Within DFT (r2SCAN), RbLiTeBr6 (P312, no. 149) (remark: without LO-TO splitting) is found to have a top optical phonon of 250 cm-1.

Within DFT-PBEsol, YPdP (P6_3/mmc, no. 194) (remark: without LO-TO splitting) is found to have a top optical phonon of 325 cm-1.

Within DFT-PBEsol, CsScMnCl6 (P312, no. 149) (remark: without LO-TO splitting) is found to have a top optical phonon of 315 cm-1.

Within DFT (LDA), Rb2MgH4 (I4/mmm, no. 139) (remark: without LO-TO splitting) is found to have a top optical phonon of 1108 cm-1.

Within DFT (r2SCAN), Ti3Si (Pm-3n, no. 223) (remark: without LO-TO splitting) is found to have a top optical phonon of 337 cm-1.

wurtzite ZnS (P6_3mc, no. 186) (+2.25% shear strain between [0001] and [1-100]) was studied in DFT-PBEsol (remark: without LO-TO splitting), where its top optical phonon equals 337 cm-1. Measurements on unstrained ZnS (F-43m) find a highest zone-centre phonon of 278 cm⁻¹ (at 16 K, by Raman scattering).

Within DFT (r2SCAN), Mg2Pd (I4/mmm, no. 139) (remark: without LO-TO splitting) is found to have a top optical phonon of 311 cm-1.

Within r2SCAN+D3(BJ), BNbO4 (F-43m) (+1% biaxial strain in the (001) plane) (remark: without LO-TO splitting) is found to have a top optical phonon of 1130 cm-1.

Cd4HgTe5 (R3m) (+3% shear strain between [11-20] and [0001]) was studied in DFT (r2SCAN) (remark: without LO-TO splitting), where its top optical phonon equals 157 cm-1.

Within hybrid DFT (HSE06), In2CO (I-42d, no. 122) (remark: without LO-TO splitting) is found to have a top optical phonon of 667 cm-1.

Ba2OsBiO6 (R-3, no. 148) (+1.5% uniaxial strain along [1-100], other dimensions held) was studied in DFT (r2SCAN) (remark: not the ground state; without LO-TO splitting), where its top optical phonon equals 719 cm-1.

Cr3Co4Zn (R-3m, no. 166) was studied in DFT (r2SCAN) (remark: without LO-TO splitting), where its top optical phonon equals 283 cm-1.